Calculated properties

Within revTPSS, trigonal SrGa₂H₂ (space group P3̄m1, trigonal) (remark: doubtful: it includes the strain energy of another functional's geometry) is found to have a ΔHf of -0.46 eV per atom.

CuAu-I ordered In₀.₅Ga₀.₅As (+3% uniaxial strain along [001], other dimensions held) was studied in MS2, where its strain energy per atom equals 7.905 meV atom⁻¹ and its tension-positive uniaxial stress equals 3.090 GPa.

tetragonal TiIr (space group P4/mmm, tetragonal) was studied in GGA-PBEsol, where its mean atomic volume equals 14.6 Å^3/atom. Measurements on it find a volume of 14.74 Å³/atom (diffraction).

Rb3AuI2 (space group Immm) was studied in LDA, where its softest optical mode frequency at q = 0 (negative if unstable) equals 28.65 cm⁻¹.

hexagonal TiVGe (space group P6̄2m, hexagonal) was studied in mBEEF, where its net magnetic moment μ equals 0.51 μB per atom.

orthorhombic manganese metasilicate (MnSiO₃) (space group Pmma, orthorhombic) was studied in B1WC (remark: not the ground state), where its net magnetic moment μ equals 1.00 μB per atom.

Within PET-MAD-S 1.6 (machine-learned potential), tetragonal LaGa₆Si (space group P4/mmm, tetragonal) is found to have a ΔHf of -0.27 eV per atom.

monoclinic W₆AlGa₂C₃ (space group Cm, monoclinic) was studied in GGA-PBEsol, where its ΔHf equals 0.01 eV per atom.